formula	space group	case	experiment	method	remark	highest zone-center phonon frequency [cm⁻¹]
CdZn2Sc2O6	R3m	-	-	SevenNet-0 (machine-learned potential)	without LO-TO splitting	609
hexagonal ordered Cd0.5Zn0.5S	P63mc	biaxial ε∥ = +1%, (10-10) plane	-	PBEsol	without LO-TO splitting	333
orthorhombic MnGeO4	Cmmm	-	-	SevenNet-l3i5 (machine-learned potential)	not the ground state; without LO-TO splitting	737
cubic zirconia	-	pressure: 1.5 GPa	ZrO2 (monoclinic, P21/c) at ambient pressure: highest zone-centre phonon = 757 cm⁻¹ (highest Raman-active mode, Raman spectroscopy)	rigid-ion Morse (force field)	without LO-TO splitting	719
WC-type niobium nitride	-	+1% uniaxial strain parallel to [0001]	-	r2SCAN	without LO-TO splitting	517
orthorhombic HgCd2SSe2	Imm2	-	-	PET-OMat-S (machine-learned potential)	without LO-TO splitting	251
cubic Mg-Mn compound Mg7Mn	Fm-3m	-	-	MACE-MPA-0 (machine-learned potential)	not the ground state; without LO-TO splitting	253
FeSi-type cobalt monosilicide	-	biaxial ε∥ = +1.5%, (111) plane	unstrained CoSi (P213): highest zone-centre phonon = 420 cm⁻¹ (single crystal, infrared reflectivity)	GFN1-xTB (tight binding)	without LO-TO splitting	407
tetragonal titanium chromium carbide TiCrC2	P4/mmm	-	-	PBE	doubtful; without LO-TO splitting	709
rutile GeO2	P42/mnm	at 9 GPa	GeO2 (rutile-type, P42/mnm) at ambient pressure: highest zone-centre phonon = 873 cm⁻¹ (300 K, micro-Raman spectroscopy)	PBEsol	without LO-TO splitting	864
orthorhombic ruthenium diboride (RuB2)	Pmmn	+2% uniaxial strain parallel to [001]	-	r2SCAN	without LO-TO splitting	845
orthorhombic HgCdSSe	Pmm2	at the lattice parameters of HgZnSSe	-	PBEsol	without LO-TO splitting	307
monoclinic Co-Ag-Al compound Co2Ag3Al	P2/m	-	-	PET-OMat-S (machine-learned potential)	without LO-TO splitting	299
Ag6ScAl5O12	P-31m	-	-	MACE-MPA-0 (machine-learned potential)	without LO-TO splitting	667
monoclinic Ga4Al2P5Sb	Pm	-	-	PBEsol	without LO-TO splitting	443
tetragonal ordered In0.5Al0.5Sb	P-4m2	+0.5% uniaxial strain parallel to [100]	-	PET-MAD-S 1.6 (machine-learned potential)	without LO-TO splitting	307